DFT results

When rhombohedral HgGa₄P₄Se [R3m] is calculated with GAM, the volume is 22.7 A^3/atom.

When TlHfS2Cl [P21/m] (-3% uniaxial strain along [010]) is calculated with r2SCAN meta-GGA, the volume is 26.2 A^3/atom.

When hexagonal ScAgGa [P-6m2] is calculated with PET-OMat-S (machine-learned potential), the volume is 18.8 A^3/atom.

When trigonal Ba₃HfZrTiO₉ [P3m1] (ε_biax = -1% in the (0001) plane) is calculated with PET-OMat-S+D3(BJ) (machine-learned potential), the volume is 13.9 A^3/atom.

When cubic NaZrRhSn [F-43m] is calculated with SG4, the volume is 17.7 A^3/atom.

When orthorhombic LiTiNO [Pmmn] is calculated with AM05, the volume is 9.0 A^3/atom.

When tetragonal ordered Sn₀.₂₅Si₀.₂₅Ge₀.₅ [P-4m2] (at 0.5 GPa) is calculated with GFN1-xTB (tight binding), the volume is 25.1 A^3/atom.

We ran AM05 on tetragonal HfTaSi [P4/nmm] and found that its volume is 17.4 A^3/atom.

We ran r2SCAN meta-GGA on trigonal GeSi₁₀C [P3m1] (ε_biax = -3% in the (0001) plane) and found that its volume is 17.8 A^3/atom.

We ran MACE-MPA-0 (machine-learned potential) on monoclinic Zr₆In₃CAs₂ [Cm] and found that its volume is 21.1 A^3/atom.

We ran PET-OMat-S (machine-learned potential) on KMnSe2 [I-4m2] and found that its volume is 27.0 A^3/atom.

When tetragonal BeZnGe₂As₄ [I-4] is calculated with GGA-PBEsol, the volume is 20.9 A^3/atom.

When tetragonal Ba₄H₄At₃Cl [I4mm] is calculated with PET-MAD-S 1.6 (machine-learned potential), the volume is 30.6 A^3/atom.

We ran HSE06 hybrid DFT on monoclinic Zn₅CdS₄Te₂ [Cm] and found that its volume is 23.5 A^3/atom.

When K2NiF4-type dibarium stannate (-1% strain applied along the [001] axis) is calculated with HSE06 hybrid DFT, the volume is 16.3 A^3/atom. When unstrained Ba2SnO4 (I4/mmm) is measured, the volume is 16.17 Å³/atom (diffraction).

We ran rev-vdW-DF2 on tetragonal Ag₂CuTaTe₄ [P-42m] and found that its volume is 31.0 A^3/atom.

We ran r2SCAN meta-GGA on rhombohedral Ba₂Mg₃Ag [R-3m] and found that its volume is 31.7 A^3/atom.

When BaNi3 [R-3m] (+1% uniaxial strain along [0001]) is calculated with DFT-LDA, the volume is 18.1 A^3/atom.

We ran GFN1-xTB (tight binding) on trigonal ordered GaP₀.₇₅As₀.₂₅ [P3m1] (ε_biax = +0.5% in the (11-20) plane) and found that its volume is 23.0 A^3/atom.

We ran GGA-PBEsol on wurtzite AlSb [P63mc] (-1.5% biaxial strain in the (0001) plane) and found that its volume is 28.7 A^3/atom. Measurements on unstrained AlSb (F-43m) find a volume of 28.86 Å³/atom (diffraction).

When orthorhombic NiAl₂ [Cmcm] is calculated with DFT-LDA, the volume is 12.8 A^3/atom.

We ran GGA-PBEsol on monoclinic YScGa₂N₄ [C2/m] and found that its volume is 11.3 A^3/atom.

We ran PET-MAD-S 1.6 (machine-learned potential) on MgCdZnO3 [P3m1] (-1.5% biaxial strain in the (0001) plane) and found that its volume is 12.9 A^3/atom.

We ran optB88-vdW on orthorhombic CaYC₄ [Cmmm] (+3% strain applied along the [001] axis) and found that its volume is 14.9 A^3/atom.